In the lab, unstrained VRu (Pm-3m) shows a volume of 13.50 Å³/atom (diffraction). Within DFT (PBEsol), B2 VRu (space group Pm-3m) (+2.4% uniaxial strain along [111]) is found to have a cell volume per atom of 13.3 A^3/atom.

Al3Co4Ni2 (space group P-3m1, #164) was studied in vdW-DF-cx+SOC, where its electronic density of states near the Fermi level (within about 0.2 eV) equals 1.248 states/eV per atom, its maximum atom-resolved spin moment equals 0.988 μB and its maximum absolute m_orb over all atomic sites equals 0.050 μB.

C2Si2TaTi3 (space group Pmm2, #25) (under 9 GPa pressure) was studied in r2SCAN meta-GGA, where its cell length a equals 2.971 Å, its b equals 5.630 Å, its cell parameter along the c axis equals 6.299 Å, its density ρ equals 6.380 g/cm3, its average nearest-neighbor distance equals 2.255 Å and its shortest center-to-vertex distance in the Si coordination polyhedron equals 2.590 Å.

C8H7NO2 (space group P21, #4) (under 0.5 GPa pressure) was studied in r2SCAN+D3(BJ) (remark: doubtful: two programs disagree under rVV10), where its cell length a equals 3.764 Å.